First-principles data

Formula	Space group	Theory	r2SCAN volume at room temperature including vibrational effects [A^3/atom]	measured
LiRhAl₂	Cmcm, orthorhombic	r2SCAN, at 300 K with vibrations	13.72	LiRhAl2 (Fm-3m): volume 13.35 Å³/atom (diffraction)